First-principles data

In the lab, Rh (Fm-3m) shows a volume of 13.75 Å³/atom (diffraction). Within DFT-LDA, fcc Rh is found to have a volume of 13 Å³ per atom.
When Ba2Si3O8 (P21) is measured, the volume is 15.67 Å³/atom (diffraction). Ba2Si3O8 (C2/m, No. 12) was studied in DFT (PBEsol), where its volume equals 13 Å³ per atom.
GaKSiS4 (I-4, No. 82) (I-4 ordering, 33% unlike pairs) was studied in DFT (PBEsol), where its volume equals 26 Å³ per atom.
Within DFT (PBEsol), manganese nitride (MnN) (I4/mmm, No. 139) (biaxially strained by -1% in the (001) plane) is found to have a volume of 8 Å³ per atom.
Within DFT (r2SCAN), In2Pb intermetallic (Fm-3m, No. 225) is found to have a volume of 33 Å³ per atom.
Within MACE-MPA-0 (machine-learned potential), Co3Ni3Cu2 (Pmn21) is found to have a volume of 11 Å³ per atom.
In experiments on H8TiN2F6 (P-3m1), the volume is 8.39 Å³/atom (diffraction). Within rev-vdW-DF2, H8TiN2F6 (P-3m1, No. 164) is found to have a volume of 8 Å³ per atom.
scandium palladium boride (Sc2Pd6B) (Fm-3m, No. 225) was studied in SevenNet-0 (machine-learned potential), where its volume equals 15 Å³ per atom.
Within DFT (PBEsol), zirconium titanium indium carbide (Zr3TiIn2C2) (P3m1, No. 156) is found to have a volume of 17 Å³ per atom.
Within DFT (r2SCAN), Au2CdGeSe2Te2 (Fmm2) is found to have a volume of 29 Å³ per atom.
Within MACE-MPA-0 (machine-learned potential), lead tin zinc selenide (Pb5SnZnSe7) (R3m, No. 160) is found to have a volume of 28 Å³ per atom.
Within DFT (PBEsol), NbRu2RhAl2 intermetallic (P4mm, No. 99) is found to have a volume of 14 Å³ per atom.